Computed values

With PBE, we obtain for a two-dimensional structure of Cl4 Cu1 Fe1 (-0.5% equibiaxial in-plane strain) a calculated band gap of 0.0 eV. Calculations on Mg1 O3 Zn2 (P63mc) with PBE0@PBE yield a calculated band gap of 3.9 eV. Measurements on Mg1 O3 Zn2 (alloy, P63mc) find a band gap of 3.99 eV (film, optical transmission). Calculations on niobium oxytrichloride (P42/mnm) (pressurized to 4.5 GPa) with rev-vdW-DF2 yield a calculated band gap of 2.2 eV. With HSE06+D3(BJ), we obtain for Cd4SiS6 (Cc) (+5.4% shear strain between [010] and [100]) a calculated band gap of 2.6 eV. Measurements on unstrained Cd4SiS6 (monoclinic, Cc) find a band gap of 2.75 eV. Calculations on cotunnite-type SrH2 (Pnma) with HSE06@PBE yield a calculated band gap of 4.1 eV. With r2SCAN, we obtain for Br3 I1 Mg2 (P3m1) (uniaxial [11-20] strain of -1.5%) a calculated band gap of 3.7 eV. Calculations on Mg1 O2 Zn1 (Pmn21) ((001) in-plane biaxial strain of +2%, no out-of-plane cell relaxation) with HSE06@PBE yield a calculated band gap of 3.5 eV. Experiment gives Mg0.5Zn0.5O (alloy) a band gap of 4.5 eV (film). Calculations on Al3P2As (Imm2) (+1% uniaxial strain along [001]) with PBEsol yield a calculated band gap of 1.3 eV. Calculations on O6 Ru1 Sr2 Ti1 (P4/mmm) with LDA (VWN) yield a calculated band gap of 0.0 eV. With PBEsol, we obtain for Ga1 I3 O9 (P63) (same cell size and shape as AlI3O9) a calculated band gap of 3.0 eV. Experimentally, unstrained Ga1 I3 O9 (P63) has a band gap of 3.94 eV (powder, optical measurement). Calculations on Cd1 Hg1 S1 Te1 (R3m) with PBE yield a calculated band gap of 0.0 eV. With HSE06@PBE, we obtain for anhydrite II (calcium sulfate) ((010)-plane biaxial strain: -3%) a calculated band gap of 8.3 eV. With GW (G₀W₀@LDA), we obtain for cubic barium titanate (Pm-3m) (+5.4% shear, axes [110] and [001]) a calculated band gap of 3.0 eV. Experiment gives unstrained BaTiO3 (Pm-3m) a band gap of 3.41 eV (thermal gap from high-temperature equilibrium conductivity (above 600 C), conductivity minimum vs PO2). With PBE, we obtain for Cu1 Mn1 O2 (C2/m) (+3.6% shear, axes [001] and [010]) (remark: not the ground state) a calculated band gap of 0.0 eV. Calculations on a two-dimensional structure of Al1 As2 Br2 Nb1 with HSE06@PBE yield a calculated band gap of 1.1 eV. With PBEsol, we obtain for LiCl (P63mc) (-2.4% biaxial strain in the (0001) plane, other dimensions held) a calculated band gap of 6.1 eV. As measured, unstrained LiCl (Fm-3m) has an optical gap of 8.6 eV (lowest absorption peak). Calculations on Mo1 Si6 W2 (C222) (uniaxial [100] strain of -1.5%) with PBEsol yield a calculated band gap of 0.0 eV. Calculations on Nb3 Sb1 (Pm-3n) (uniaxial [110] strain of +1%) with PBE yield a calculated band gap of 0.0 eV. As measured, unstrained Nb3 Sb1 (A15, Pm-3n) has a band gap of 0 eV (a metal, no gap). Calculations on Si7 Sn1 (Cm) (same cell size and shape as Si7Ge) with PBEsol yield a calculated band gap of 0.0 eV. With PBEsol, we obtain for Ge2 Pb1 Si1 (Pmm2) (+2.25% shear, axes [100] and [001]) a calculated band gap of 0.0 eV. With HSE06@PBE, we obtain for Sn4S5Se3 (R3m) a calculated band gap of 1.2 eV. In experiments on SnS1.25Se0.75 (alloy, P-3m1), the optical gap is 1.71 eV (300 K, piezoreflectance). Calculations on zinc-blende aluminum phosphide (F-43m) (pressurized to 3 GPa) with WC yield a calculated band gap of 1.4 eV. In the lab, AlP (F-43m) at ambient pressure shows a band gap of 2.45 eV (300 K, indirect). With PBE, we obtain for Fe1 Ni1 Pd1 Pt1 (Pmm2) ((001) in-plane biaxial strain of +3.6%, no out-of-plane cell relaxation) a calculated band gap of 0.0 eV. With PBEsol, we obtain for Mo1 O6 Re1 (P4212) (same cell size and shape as WMoO6) a calculated band gap of 0.0 eV.